According to PET-OMAD-S (machine-learned potential), Cu4 Li1 Zr1 (F-43m, #216) has a cell volume per atom of 14 Å³/atom. According to LDA, Al1 B1 N1 P1 (C2/m, #12) has a cell volume per atom of 12 Å³/atom. At the HSE12s level, La3 Mg1 N1 (Pmmm, #47) (-3% biaxial strain in the (010) plane) shows a cell volume per atom of 27 Å³/atom. According to rVV10, C<sub>3</sub>H<sub>5</sub>N<sub>9</sub> (P-1, #2) (at 1.5 GPa) has a cell volume per atom of 9 Å³/atom. In the lab, C3H5N9 (P-1) at ambient pressure shows a volume of 9.92 Å³/atom (150 K, diffraction). At the r²SCAN level, Au4 Ca5 Pb1 (P4/mmm, #123) shows a cell volume per atom of 25 Å³/atom. According to HSE06, ordered Si<sub>0.5</sub>Sn<sub>0.5</sub> (I-4, #82) (-0.8% biaxial strain in the (001) plane) has a cell volume per atom of 26 Å³/atom. According to PET-MAD-S 1.6 (machine-learned potential), Cu1 Sb2 Sn1 (I-42d, #122) has a cell volume per atom of 29 Å³/atom. According to SevenNet-l3i5 (machine-learned potential), C1 N2 Nd2 O2 (P-3m1, #164) has a cell volume per atom of 16 Å³/atom.